{"formula": "γ-copper(I) bromide", "case": "-1% isotropic strain within the (111) plane", "xc": "DFT-PBE", "volume [Å³/atom]": 23.1, "expt.": "unstrained CuBr (F-43m): volume = 23.09 Å³/atom (diffraction)"}
{"formula": "SSe3W2", "sg": "P-6m2", "case": "-2% axial strain in the [11-20] direction", "xc": "DFT (LDA)", "volume [Å³/atom]": 18.6}
{"formula": "Al2Co2Cu3", "sg": "R3m", "case": "-1% isotropic strain within the (0001) plane", "xc": "EAM (force field)", "volume [Å³/atom]": 12.7}
{"formula": "rock-salt hafnium nitride", "sg": "Fm-3m", "xc": "r²SCAN+rVV10", "volume [Å³/atom]": 11.4, "expt.": "volume = 11.53 Å³/atom (diffraction)"}
{"formula": "K5AuO2I2", "sg": "Pbam", "case": "at 2 GPa", "xc": "PET-OMat-S+D3(BJ) (machine-learned potential)", "volume [Å³/atom]": 25.7, "expt.": "K5AuO2I2 (Pbam) at ambient pressure: volume = 27.84 Å³/atom (diffraction)"}
{"formula": "NbW3Se5Te3", "sg": "Cm", "case": "+3% biaxial strain in the (100) plane", "xc": "rev-vdW-DF2", "volume [Å³/atom]": 24.4}
{"formula": "Co9In2La", "sg": "P4/mbm", "xc": "DFT-PBE", "volume [Å³/atom]": 14.2}
{"formula": "B4MoV", "sg": "P-6m2", "xc": "DFT-PBEsol", "volume [Å³/atom]": 8.6}